In experiments on unstrained MgTe (F-43m), the band gap is 3.6 eV.
Task: estimate the HSE06 result for zincblende MgTe (applied [001]–[110] shear of +2.25%).
Answer: calculated min. direct gap 3.202 eV

Q: What does r²SCAN give for Ga1 In1 N5 Sc1 Y2 (Cm)?
A: The E_f is -1.1 eV atom⁻¹.